First-principles data

Q: What does r²SCAN give for Ag2ZnSnS4 (I-42m)?
A: The average volume per atom is 22.9 Å³ per atom.

Q: What does PBEsol give for C40 tantalum disilicide (P6_422) (+0.75% biaxial strain in the (0001) plane)?
A: The average volume per atom is 14.5 Å³ per atom.
In experiments on unstrained TaSi2 (P6422), the volume is 14.47 Å³/atom (diffraction).

Q: What does r²SCAN+rVV10+SOC give for PSnF7 (P-1)?
A: The average volume per atom is 12.2 Å³ per atom.

Task: estimate the PET-OMat-S (machine-learned potential) result for Na3GaI4 (I4/mmm) (+3% uniaxial strain along [110]).
Answer: average volume per atom 36.0 Å³ per atom